Benchmark for Remeika phase La3Rh4Sn13

Debye temperature. Calculations give 285 K with r2SCAN. Experiment gives 173 K (polycrystal, calorimetric, T³ term of low-temperature specific heat).

Band gap. Calculations give 0.00 eV with r2SCAN. In the lab it is 0 eV (Pr3Rh4Sn13 type, cP40, a metal, no gap).

Volume. Calculations give 23.59 Å³/atom with r2SCAN. In the lab it is 23.14 Å³/atom (diffraction).